Calculated properties

- CGeSi2 (space group P-4m2): PBEsol volume 14.9 Å³/atom
- NbW (001) surface (space group P21/m), 10.6 Å film: PBE mean distance to the nearest neighbour 2.689 Å, distance between the film's outermost nuclei 8.990 Å, shortest distance between two atoms 2.602 Å
- As4Ge3 (space group P-43m): r2SCAN volume 23.3 Å³/atom
- CInLaNb (space group P63mc): PBE lattice constant a 3.346 Å, lattice constant c 16.59 Å
- Al (001) surface, 4.0 Å film: PBEsol work function 4.24 eV [measured: work function 4.41 eV (fcc, (001) face)]
- MoSe4W (space group Pmma), freestanding sheet, 2 layers: revTPSS ionization potential 5.08 eV
- CGeO8Si2 (space group P3): SevenNet-l3i5 (machine-learned potential) highest zone-centre vibration of the computed cell 1242 cm⁻¹
- L10-ordered GaMn (110) surface, 3.8 Å film: PBEsol density of states within about 0.2 eV of the Fermi level 0.995 states/eV per atom, spin polarisation near the Fermi level -62.16 %, largest spin moment on one atom 3.631 μB
- Nb4C3 (space group R-3m), B substituting for C (site 2 of 2), 1 in 12: PBE density of states within about 0.4 eV of the Fermi level 0.389 states/eV per atom
- AlGaN2 (space group R-3m): PW91 calculated widest gap near the Fermi level 2.443 eV, calculated gap between filled and empty levels 2.443 eV
- Cl3LiN3Na2Sc3 (space group Cm): PBEsol transverse speed of sound in a polycrystal 3.653 km/s, elastic Debye temperature 485.5 K
- Na3AuO (space group Pm-3m): r2SCAN volume 18.7 Å³/atom
- InGaP2 (space group P3m1), (11-20) surface, 8.0 Å film: HSE06@PBE electron affinity 3.49 eV
- Co2Nb (space group Fd-3m), neutral cobalt vacancy, 24-atom cell, Co-rich: PBEsol formation energy 2.28 eV
- GeSeSnTe (space group R3m): PBE lattice constant a 4.248 Å, lattice constant c 21.75 Å, density 5.831 g/cm³, mean distance to the nearest neighbour 2.871 Å, shortest distance between two atoms 2.868 Å
- S3SeSn2, zirconium substitutional on tin (next to 5 S and 1 Se) in a sheet, 1 in 12: LDA electron affinity 5.71 eV
- Mg3O4Zn (11-20) surface (space group R-3m), 4.5 Å film: PBE surface energy 2.03 J/m2
- SSeZn2 (100) surface (space group Pmn21), 3.9 Å film: PBE+U electron affinity 3.13 eV
- Ag (space group Fm-3m), (111) surface, 9.6 Å film: PBEsol work function 4.64 eV [measured: work function 4.53 eV ((111) face, recommended value from a review of measurements)]
- cubic F6ZnZr, oxygen substitutional on fluorine, 16.7% O: revPBE net spin moment of the cell 1 μB, largest spin moment on one atom 0.665 μB
- β-tin-type InSb (100) surface (space group I-4m2), 11.6 Å film: PBEsol density of states within about 0.2 eV of the Fermi level 0.367 states/eV per atom
- HgSeTe2Zn2 (11-20) surface (space group P3m1), 8.6 Å film: PBEsol ionization potential 5.23 eV
- InGaSSe (space group R3m), sheet, 2 layers: PBE0@PBE calculated smallest direct gap 2.694 eV
- CoPt (11-20) surface (space group R-3m), 8.0 Å film: PBEsol (remark: doubtful: it includes the strain energy of another functional's geometry) surface energy 2.65 J/m2
- C2MoW (space group P-3m1), sulfur substitutional on carbon, 1 in 18: PBE density of states within about 0.4 eV of the Fermi level 0.273 states/eV per atom
- LiIO3 (space group P63), (10-10) surface, 4.7 Å film: WC (remark: doubtful: it includes the strain energy of another functional's geometry) surface energy 0.40 J/m2
- Ca2O4Pb (010) surface (space group Pbam), 9.7 Å film: r2SCAN mean distance to the nearest neighbour 2.206 Å, distance between the film's outermost nuclei 8.622 Å, shortest distance between two atoms 2.114 Å
- HfO6Sr2Ti (space group I4/m): PBEsol volume 12.7 Å³/atom
- TaWO4, (100) film, about 10 Å thick ({110} on the underlying tetragonal axes), with Se for the outermost O: PBEsol work function 4.37 eV
- AlCu2InO4 (10-10) surface (space group P-3m1), 13.5 Å film: r²SCAN+rVV10 surface energy 0.71 J/m2
- SiSn3 (11-20) surface (space group P3m1), 8.8 Å film, hydrogen-capped: PBE+D3(BJ) (remark: doubtful: it includes the strain energy of another functional's geometry) surface energy relative to the bulk and H2 molecules 0.459 J/m²
- N4Nb3Ta (100) surface (space group Imm2), 4.4 Å film: PBE density of states within about 0.2 eV of the Fermi level 0.724 states/eV per atom